Simulation summary

YAgSn (space group F-43m) | DFT-PBEsol (remark: without LO-TO splitting) | highest zone-center phonon: 169 cm⁻¹
HfRuTiSi2 (space group I-4m2, No. 119) | DFT (r2SCAN) (remark: without LO-TO splitting) | highest zone-center phonon: 537 cm⁻¹
Li2AgAsS4 (space group I-42m, No. 121) | DFT (r2SCAN) (remark: without LO-TO splitting) | highest zone-center phonon: 397 cm⁻¹
Cu3Hg2In3Te8 (space group P-4, No. 81) | DFT-PBEsol (remark: without LO-TO splitting) | highest zone-center phonon: 175 cm⁻¹
Ti6Ga2P (space group P-62m, No. 189) | PET-OMat-S (machine-learned potential) (remark: without LO-TO splitting) | highest zone-center phonon: 428 cm⁻¹
LiMg2GaS4 (space group I-42m, No. 121) | DFT-PBEsol (remark: without LO-TO splitting) | highest zone-center phonon: 353 cm⁻¹
CdSnN2 (space group I-42d) | DFT (r2SCAN) (remark: without LO-TO splitting) | highest zone-center phonon: 673 cm⁻¹
Y4Au3Cd (space group P4/mmm, No. 123) | DFT (r2SCAN) (remark: without LO-TO splitting) | highest zone-center phonon: 175 cm⁻¹
Y3Au2In (space group P4/mmm, No. 123), -2% (100) biaxial strain | DFT (r2SCAN) (remark: without LO-TO splitting) | highest zone-center phonon: 173 cm⁻¹
Ta3AuZn2 (space group P4/mmm) | PET-OMat-S (machine-learned potential) (remark: without LO-TO splitting) | highest zone-center phonon: 218 cm⁻¹
Cd3Se2Te (space group P3m1, No. 156) | PBE0 (remark: without LO-TO splitting) | highest zone-center phonon: 196 cm⁻¹
Co4Ga3Ge (space group P4/mmm, No. 123) | DFT-PBEsol (remark: without LO-TO splitting) | highest zone-center phonon: 246 cm⁻¹
Pb3O4 (space group Pbam, No. 55) | DFT-PBEsol (remark: without LO-TO splitting) | highest zone-center phonon: 495 cm⁻¹; vs experiment: Pb3O4 (minium, P42/mbc): highest zone-centre phonon 548 cm⁻¹ (powder, 295 K, micro-Raman)
VMnAl2 (space group F-43m) | SG4 (remark: without LO-TO splitting) | highest zone-center phonon: 423 cm⁻¹
CsRbInGaO4 (space group I-4), at 3 GPa | DFT-PBEsol (remark: without LO-TO splitting) | highest zone-center phonon: 724 cm⁻¹
Nb2N (space group R-3m, No. 166) | HISS (remark: without LO-TO splitting) | highest zone-center phonon: 566 cm⁻¹
Pt5Ag (space group Cmmm) | DFT (r2SCAN) (remark: without LO-TO splitting) | highest zone-center phonon: 195 cm⁻¹
GeO2 (space group Pna2_1, No. 33), uniaxially strained by +1% along [100], zero transverse strain | DFT-PBEsol (remark: without LO-TO splitting) | highest zone-center phonon: 909 cm⁻¹; vs experiment: unstrained GeO2 (rutile, P42/mnm): highest zone-centre phonon 870 cm⁻¹ (single crystal, nonpolarized backscattering Raman)
ZrPd2P2 (space group P-3m1, No. 164) | hybrid DFT (HSE06) (remark: without LO-TO splitting) | highest zone-center phonon: 329 cm⁻¹
Rh2CuIn3 (space group Cmmm, No. 65) | PET-OMat-S (machine-learned potential) (remark: without LO-TO splitting) | highest zone-center phonon: 184 cm⁻¹
AgSnF6 (space group P-1, No. 2), +1.5% (001) biaxial strain | PET-OMAD-S (machine-learned potential) (remark: without LO-TO splitting) | highest zone-center phonon: 579 cm⁻¹
CaSnSeO6 (space group P312) | DFT (r2SCAN) (remark: without LO-TO splitting) | highest zone-center phonon: 681 cm⁻¹
In4Al3P4As3 (space group R3m, No. 160) | DFT-PBEsol (remark: without LO-TO splitting) | highest zone-center phonon: 440 cm⁻¹
CO2 (space group P4_2/mnm, No. 136) | rVV10 (remark: without LO-TO splitting) | highest zone-center phonon: 2274 cm⁻¹; vs experiment: CO2 (alpha-CO2 (cubic), Pa-3): highest zone-centre phonon 2344 cm⁻¹ (film, 65 K, infrared transmission spectroscopy)